Simulation summary

marcasite FeTe2
functional: MS2
calculated bandgap energy: 0.69 eV
measured: band gap = 0.35 eV (electrical transport)